DFT results

ordered Mg0.75Cd0.25O in Pmm2, orthorhombic by GGA-PBEsol => theoretical band gap 1.00 eV
FeRuTiGe in F-43m, cubic, +3% uniaxial strain along [001], other dimensions held by HISS => theoretical band gap 1.66 eV
RuWV4 in Cmmm, orthorhombic by r²SCAN+D3(BJ) => theoretical band gap 0.00 eV
Ga2In2PAs3 in P3m1, trigonal, at 6 GPa by HSE12s => theoretical band gap 0.94 eV
Cu3Au-type SnPt3, -1% biaxial strain in the (001) plane by HSE => theoretical band gap 0.00 eV
Mg2C3 in Pnnm, +6.75% shear strain between [001] and [010] by r²SCAN => theoretical band gap 2.04 eV
Cd2Mg4TeSe5 in P1, triclinic, +2% uniaxial strain along [001], other dimensions held by HSE => theoretical band gap 2.55 eV
Ca6Se5 in C2/m, monoclinic by GGA-PBEsol => theoretical band gap 0.16 eV
Ga3AlRb4Si2Ge2 in Imm2, orthorhombic, +1.6% uniaxial strain along [001] by r²SCAN => theoretical band gap 0.29 eV
Zn2MgO3 in I-4m2, tetragonal by MS1 => theoretical band gap 1.73 eV [expt.: Zn2MgO3 (alloy, P63mc): band gap = 3.99 eV (film, optical transmission)]
F in R-3m by B3LYP => theoretical band gap 6.06 eV
wurtzite ZnTe in P63mc, +1% biaxial strain in the (11-20) plane by DD-RSH-CAM => theoretical band gap 2.36 eV [expt.: ZnTe (P63mc): band gap = 2.3 eV (nanostructure, micro-photoluminescence of single nanowires at room temperature)]